| formula | space group | case | method | remark | result | experiment |
|---|---|---|---|---|---|---|
| Rh4Sn5 | Fmmm | neutral Rh vacancy (site 3 of 3), 36-atom cell | DFT-r2SCAN | - | D(E) averaged from about 0.4 eV below to about 0.4 eV above EF 0.407 states/eV per atom | - |
| LaOs2B2 | Fddd, #70 | - | DFT-HSE06 | - | D(E) averaged from about 0.4 eV below to about 0.4 eV above EF 0.313 states/eV per atom | - |
| Ca3In3Sn2 | Cmcm, #63 | - | DFT-r2SCAN | - | D(E) averaged from about 0.4 eV below to about 0.4 eV above EF 0.469 states/eV per atom | - |
| CaPt2AlGe | P4/nmm | - | DFT-HSE06 | - | D(E) averaged from about 0.4 eV below to about 0.4 eV above EF 0.450 states/eV per atom; C11 124.0 GPa; C12 72.37 GPa; C13 117.7 GPa; C33 176.7 GPa; C44 42.88 GPa | - |
| Cu2GeTe3 | Cm, #8 | tellurium-site tin (SnTe) (next to 2 Cu and 2 Ge), substituted fraction x = 1/15 | vdW-DF3-opt1 | - | D(E) averaged from about 0.4 eV below to about 0.4 eV above EF 0.277 states/eV per atom | - |
| LaCuO3 | R-3c | Ra substituting for La, 25% Ra | DFT-PBEsol | - | D(E) averaged from about 0.4 eV below to about 0.4 eV above EF 0.329 states/eV per atom | - |
| Heusler ScCu2Al | - | - | r2SCAN-L | - | D(E) averaged from about 0.4 eV below to about 0.4 eV above EF 0.391 states/eV per atom | - |
| Ti2AlC MAX phase | - | aluminum-site tungsten (WAl), substituted fraction x = 1/8 | DFT-r2SCAN | - | D(E) averaged from about 0.4 eV below to about 0.4 eV above EF 0.530 states/eV per atom | - |
| SrRhGeSi2 | I4mm | neutral Rh vacancy, 25-atom cell | r2SCAN+rVV10 | - | D(E) averaged from about 0.4 eV below to about 0.4 eV above EF 0.348 states/eV per atom | - |
| MoSi2-type Ti2Pd | I4/mmm, #139 | titanium-site sodium (NaTi), substituted fraction x = 1/18 | DFT-HSE06 | - | D(E) averaged from about 0.4 eV below to about 0.4 eV above EF 0.563 states/eV per atom | - |
| Hf19TiN8 | P1, #1 | - | DFT-HSE06 | - | D(E) averaged from about 0.4 eV below to about 0.4 eV above EF 0.404 states/eV per atom | - |
| TaNbSn4 | I4/mcm | Pb substituting for Sn, 1 in 16 | DFT-PBEsol | - | D(E) averaged from about 0.4 eV below to about 0.4 eV above EF 0.578 states/eV per atom | - |
| NbMoCr2N2 | P4mm, #99 | - | WC | - | D(E) averaged from about 0.4 eV below to about 0.4 eV above EF 0.512 states/eV per atom | - |
| Ca3Ir2Si4 | C2/m | Na substituting for Ca (8-fold site), 1 in 9 | SG4 | - | D(E) averaged from about 0.4 eV below to about 0.4 eV above EF 0.399 states/eV per atom | - |
| Pt4Ni3Ga | C2/m, #12 | neutral gallium vacancy defect (VGa), calculated in a cell of 32 atoms | DFT-HSE06 | - | D(E) averaged from about 0.4 eV below to about 0.4 eV above EF 0.268 states/eV per atom; degree of spin polarisation around EF -22.10 %; M_tot per cell 18.62 μ_B; maximum local spin moment 1.373 μ_B | - |
| HfTi3Ge2Si6 | C2, #5 | germanium-site aluminum (AlGe) (10-fold site), substituted fraction x = 1/6 | SOGGA11 | - | D(E) averaged from about 0.4 eV below to about 0.4 eV above EF 0.383 states/eV per atom | - |
| LaGaBi2 | P6/mmm, #191 | bismuth-site tellurium (TeBi) (next to 4 Bi and 4 La), substituted fraction x = 1/24 | r2SCAN+SOC | - | D(E) averaged from about 0.4 eV below to about 0.4 eV above EF 0.292 states/eV per atom | - |
| Co5Al6 | Immm, #71 | - | DFT-PBEsol | - | D(E) averaged from about 0.4 eV below to about 0.4 eV above EF 0.462 states/eV per atom | - |
| Heusler Co2FeSi | - | - | DFT-r2SCAN | - | D(E) averaged from about 0.4 eV below to about 0.4 eV above EF 0.311 states/eV per atom; maximum local spin moment 3.124 μ_B | ordered moment = 2.6 μB (L2_1 full Heusler, for Fe, 300 K, XMCD at L2) |
| In3Se2S2 | R3m, #160 | - | HSE12s | - | D(E) averaged from about 0.4 eV below to about 0.4 eV above EF 0.295 states/eV per atom | - |
| TaMoN | P4/nmm, #129 | tantalum-site rhenium (ReTa), substituted fraction x = 1/8 | DFT-PBEsol | - | D(E) averaged from about 0.4 eV below to about 0.4 eV above EF 0.330 states/eV per atom | - |
| Pt5AlSi | P4/mmm | neutral Pt vacancy (12-fold site), 28-atom cell | TM | - | D(E) averaged from about 0.4 eV below to about 0.4 eV above EF 0.401 states/eV per atom | - |
| Ag6GaSn | P4/mmm, #123 | silver-site cadmium (CdAg) (next to 8 Ag and 4 Ga), substituted fraction x = 1/24 | DFT-r2SCAN | doubtful | D(E) averaged from about 0.4 eV below to about 0.4 eV above EF 0.263 states/eV per atom | - |
| Ti4TaGe3 | C2/c | - | DFT-HSE06 | - | D(E) averaged from about 0.4 eV below to about 0.4 eV above EF 0.493 states/eV per atom | - |